Calculated properties

Mg2 O3 Zn1 [P-3m1]
functional: DFT (r2SCAN)
cell volume per atom: 9.4 Å3/atom

Au3 K1 Sn3(011) [Pmmn]
functional: DFT (r2SCAN)
surface energy γ: 0.49 J m⁻²

AlN: AlN with 1 Ge, 1 O and 1 H added, and 1 Al and 2 N removed, structure 708ad9
functional: DFT (r2SCAN)
E − E_start: -1.37 eV

F4 Na2 Pd1 [P2_1/c]
functional: r²SCAN+rVV10
net magnetic moment μ: 0.00 μB per atom

Pd1 Pt1 Sr2 [Fm-3m]
functional: DFT (PBE)
mass per unit volume: 7.78 g/cm³
E_coh per atom: 3.76 eV/atom
D(E_F): 0.15 per eV per atom

Ca1 Lu2 O4 [Pnma]
functional: r²SCAN with spin-orbit coupling, ΔSCF
Sb³⁺ Stokes shift: 1.47 eV

P1 Rh1 Th1 [P6_3/mmc]
functional: DFT (r2SCAN)
mass per unit volume: 10.29 g/cm³
D(E_F): 0.33 per eV per atom

Cd1 Mg1 O7 P2 [P2_1/c]
functional: hybrid DFT (HSE06)
calculated minimum direct band gap: 5.59 eV
mass per unit volume: 3.85 g/cm³

Ag1 K2 P1 [Cmcm]
functional: r²SCAN+rVV10
cell volume per atom: 27.4 Å3/atom
expt.: volume 28.14 Å³/atom (diffraction)

TiN/1.8 nm HfO2/0.7 nm SiO2 gate stack with 2 N in the O layer
functional: LDA
V_GS(th): 0.0308 V
log₁₀ of the gate current density J_g: -2.73 A/cm²
channel carrier density n_s: 10.6 10¹²/cm²
effective work function: 4.24 eV
ideal work of separation: 6.32 J m⁻²

Lu2O2(SO4) [I-42m]
functional: DFT (PBE)
mass per unit volume: 7.10 g/cm³
decomposition energy (negative if stable): 69 meV atom⁻¹
E_coh per atom: 5.91 eV/atom

yttrium oxysulfate (Y2O2(SO4)) [I-42m]
functional: DFT (r2SCAN)
hole self-trapping energy: 0.92 eV
depth of the in-gap state of the self-trapped hole: 2.43 eV

CdP2O6 [I-4], gap: HSE06, wavelength: 589, thickness: 500
functional: DFT (r2SCAN)
calculated Kane energy E_P of the lowest direct interband transition: 0.14 eV

Ge2 La1 Pd2(103) [I4/mmm]
functional: RPBE
DFT-RPBE H2 dissociation barrier starting from the gas-phase molecule: 0.45 eV
E_TS for H2 dissociation in RPBE: 0.45 eV
dissociative chemisorption energy of H2 with fragments on neighbouring sites at the RPBE level: 0.29 eV

Ag1 La1 O1 S1 [P4/nmm]
functional: DFT (r2SCAN)
mass per unit volume: 6.50 g/cm³
decomposition energy (negative if stable): -16 meV atom⁻¹
E_coh per atom: 5.37 eV/atom
expt.: density 6.3 g/cm³ (directly measured, not from X-ray cell, measured density)

Al1 K4 Na1 O4 [I-4]
functional: DFT (PBE)
net magnetic moment μ: 0.00 μB per atom

niobium dioxide bromide (NbO2Br) [P2_1/m]
functional: HSE06 with spin-orbit coupling
minimum direct gap minus fundamental gap from HSE06 with spin-orbit coupling: 0.10 eV
HSE06 energy gap without minus with spin-orbit interaction: 0.02 eV

Ac2 Pb1 Te1 [R-3m]
functional: DFT (r2SCAN)
calculated E_g: 0.00 eV

O1 Pa1 Se1 [P4/nmm]
functional: DFT (r2SCAN)
E_f: -2.81 eV/atom

cubic Sc2O3 [Ia-3]
functional: hybrid DFT (HSE06)
calculated E_g: 5.69 eV
expt.: band gap 6.0 eV (approximate)

Ac2 Li1 O6 Ta1 [R-3]
functional: DFT (r2SCAN)
cell volume per atom: 13.3 Å3/atom

Al1 Au6 C1 V2(001) [P2/m]
functional: DFT (r2SCAN)
surface energy γ: 0.88 J m⁻²

GaAs strained by +0% and capped with AlGaAs2, cation layer first
functional: r²SCAN
remark: positive if it keeps its carrier in the second material
valence band offset: 0.232 eV
conduction band offset (CBO): 0.269 eV

ScAlCO [R-3m]
functional: r²SCAN+rVV10
mass per unit volume: 3.54 g/cm³
decomposition energy (negative if stable): 170 meV atom⁻¹
E_coh per atom: 6.42 eV/atom